DFT results

Calculations on monoclinic Tl3Pb2NbS6 (space group C2/m) with hybrid DFT (HSE06) yield a calculated least direct gap of 1.16 eV, a calculated band gap with spin-orbit coupling of 1.08 eV and a calculated least direct gap with spin-orbit coupling of 1.12 eV.
With GW (G0W0 from r2SCAN), we obtain for MgZn3S4 (space group P-43m) a calculated least direct gap of 4.02 eV, a quasiparticle weight at valence top of 0.78, a quasiparticle weight at conduction bottom of 0.82, a calculated band gap with spin-orbit coupling of 4.00 eV and a calculated least direct gap with spin-orbit coupling of 4.00 eV. Experiment gives Zn0.75Mg0.25S (alloy, P63mc) a band gap of 3.95 eV (film, 300 K, optical transmission).
With hybrid DFT (HSE06), we obtain for trigonal K2RhAgH6 (space group P-3m1) a calculated least direct gap of 3.17 eV and a calculated band gap with spin-orbit coupling of 3.13 eV.
Calculations on orthorhombic NaMnPO4 (space group Cmcm) with hybrid DFT (HSE06) yield a calculated least direct gap of 5.50 eV.
With hybrid DFT (HSE06), we obtain for hexagonal Ce3(BO3)2Cl3 (space group P63/m) a calculated least direct gap of 4.54 eV.
With hybrid DFT (HSE06), we obtain for rhombohedral CaAgSeI (space group R-3m) a calculated least direct gap of 2.55 eV, a calculated band gap with spin-orbit coupling of 2.40 eV and a calculated least direct gap with spin-orbit coupling of 2.40 eV.
With hybrid DFT (HSE06), we obtain for monoclinic BaMnCl5 (space group Cc) a calculated least direct gap of 2.45 eV.
With hybrid DFT (HSE06), we obtain for monoclinic CoRhAs6 (space group C2/m) a calculated least direct gap of 0.21 eV, a calculated band gap with spin-orbit coupling of 0.21 eV and a calculated least direct gap with spin-orbit coupling of 0.21 eV.
Calculations on orthorhombic Rb2AgBi (space group Cmcm) with hybrid DFT (HSE06) yield a calculated least direct gap of 1.42 eV, a calculated band gap with spin-orbit coupling of 1.00 eV and a calculated least direct gap with spin-orbit coupling of 1.28 eV.
Calculations on CsMnAs (space group P4/nmm) with hybrid DFT (HSE06) yield a calculated least direct gap of 1.63 eV.
Calculations on orthorhombic Li4Mn(BO3)2 (space group Pnnm) with hybrid DFT (HSE06) yield a calculated least direct gap of 4.92 eV.
With r2SCAN+U, we obtain for monoclinic MgNiNpO6 (space group C2/c) a calculated least direct gap of 0.98 eV and a calculated band gap with spin-orbit coupling of 0.68 eV.
With hybrid DFT (HSE06), we obtain for monoclinic Tl2WF6 (space group P21/c) a calculated least direct gap of 2.26 eV.
Calculations on orthorhombic Cs2Sn2O3 (space group Pnma) with hybrid DFT (HSE06) yield a calculated least direct gap of 3.45 eV, a calculated band gap with spin-orbit coupling of 3.41 eV and a calculated least direct gap with spin-orbit coupling of 3.45 eV.
With hybrid DFT (HSE06), we obtain for tetragonal C8H24Cl4N2Pd (space group P42/mnm) a calculated least direct gap of 3.44 eV and a calculated band gap with spin-orbit coupling of 3.39 eV.
With hybrid DFT (HSE06), we obtain for hexagonal Na3HoSi2O7 (space group P63/m) (remark: 4f levels left out) a calculated least direct gap of 5.75 eV.
Calculations on monoclinic RbCeSiS4 (space group P21) with hybrid DFT (HSE06) yield a calculated least direct gap of 3.60 eV.
With hybrid DFT (HSE06), we obtain for monoclinic Ge(SeO3)2 (space group P21/c) a calculated least direct gap of 5.86 eV and a calculated band gap with spin-orbit coupling of 5.82 eV. Measurements on it find a band gap of 5.27 eV (powder, optical diffuse reflectance).
With hybrid DFT (HSE06), we obtain for orthorhombic SnO (space group P212121) a calculated least direct gap of 1.25 eV, a calculated band gap with spin-orbit coupling of 1.24 eV and a calculated least direct gap with spin-orbit coupling of 1.24 eV. Experiment gives SnO (P4/nmm) a smallest direct gap of 2.27 eV and a band gap of 0.7 eV.
Calculations on tetragonal Fr3OsO4 (space group I4/mmm) with DFT (r2SCAN) yield a calculated least direct gap of 0.41 eV and a calculated band gap with spin-orbit coupling of 0.28 eV.
With hybrid DFT (HSE06), we obtain for orthorhombic Na2MgTe2 (space group Ibam) a calculated least direct gap of 2.96 eV, a calculated band gap with spin-orbit coupling of 2.74 eV and a calculated least direct gap with spin-orbit coupling of 2.74 eV.
With hybrid DFT (HSE06), we obtain for hexagonal TlGdS2 (space group P63/mmc) a calculated least direct gap of 2.27 eV and a calculated band gap with spin-orbit coupling of 1.93 eV.
With hybrid DFT (HSE06), we obtain for Ca5(PO4)3Cl (space group P63/m) a calculated least direct gap of 7.32 eV and a calculated band gap with spin-orbit coupling of 7.17 eV.
Calculations on CaZrO3 (space group R3c) with hybrid DFT (HSE06) yield a calculated least direct gap of 6.18 eV and a calculated band gap with spin-orbit coupling of 6.03 eV.
Calculations on triclinic C20H28Br2N8 (space group P-1) with hybrid DFT (HSE06) yield a calculated least direct gap of 3.81 eV and a calculated band gap with spin-orbit coupling of 3.78 eV.
Calculations on monoclinic AgPtF5 (space group C2/c) with hybrid DFT (HSE06) yield a calculated least direct gap of 1.77 eV, a calculated band gap with spin-orbit coupling of 1.82 eV and a calculated least direct gap with spin-orbit coupling of 1.84 eV.
With hybrid DFT (HSE06), we obtain for monoclinic Pu3O5N (space group C2/c) a calculated least direct gap of 0.72 eV.
Calculations on Ba2HoO3Cl (space group P4/nmm) with DFT (r2SCAN) (remark: 4f levels left out) yield a calculated least direct gap of 3.85 eV.
Calculations on Cs2RbK2CuSb2 (space group R-3m) with r2SCAN+rVV10 yield a calculated least direct gap of 1.74 eV and a calculated band gap with spin-orbit coupling of 1.43 eV.
Calculations on monoclinic Cs2RbPaSe4 (space group P2/m) with r2SCAN+rVV10 yield a calculated least direct gap of 1.47 eV and a calculated band gap with spin-orbit coupling of 1.09 eV.
With hybrid DFT (HSE06), we obtain for monoclinic Li3CoMnO5 (space group C2/m) a calculated least direct gap of 3.75 eV.
With GW (G0W0 from r2SCAN), we obtain for hexagonal Sr3Co(CN)3 (space group P63/m) a calculated least direct gap of 2.42 eV, a quasiparticle weight at valence top of 0.76, a quasiparticle weight at conduction bottom of 0.78, a calculated band gap with spin-orbit coupling of 2.08 eV and a calculated least direct gap with spin-orbit coupling of 2.42 eV.